PBEsol predicts that tantalum niobium oxide (TaNbO₅) (Pm, monoclinic) ((001) biaxial strain, ε∥ = +2.4%, ε⊥ = 0) (remark: without LO-TO splitting) has an ω_max(Γ) of 782 cm-1.
SevenNet-l3i5 (machine-learned potential) predicts that KLi2AsO4 (I-42m) (remark: without LO-TO splitting) has an ω_max(Γ) of 748 cm-1.
PBEsol predicts that zinc-blende SnGe (remark: without LO-TO splitting) has an ω_max(Γ) of 229 cm-1.
r2SCAN predicts that ScInN2 (P3m1) (-3% biaxial strain in the (0001) plane, other dimensions held) (remark: without LO-TO splitting) has an ω_max(Γ) of 621 cm-1.
PBEsol+D3(BJ) gives zinc-blende InAs (F-43m) (+1.2% biaxial strain in the (111) plane) (remark: without LO-TO splitting) an ω_max(Γ) of 221 cm-1. Experimentally, unstrained InAs (F-43m) has a highest zone-centre phonon of 216.3 cm⁻¹ (Raman line scan).
PBE gives lithium palladium hydride (Li₂PdH₄) (I4/mmm, tetragonal) (remark: without LO-TO splitting) an ω_max(Γ) of 1871 cm-1.
PBEsol gives intermetallic IrCuAl₂ (P4/mmm, tetragonal) (at 2 gigapascals) (remark: without LO-TO splitting) an ω_max(Γ) of 406 cm-1.
SevenNet-l3i5 (machine-learned potential) gives ZrSiS₄ (Cmmm, orthorhombic) (remark: without LO-TO splitting) an ω_max(Γ) of 435 cm-1.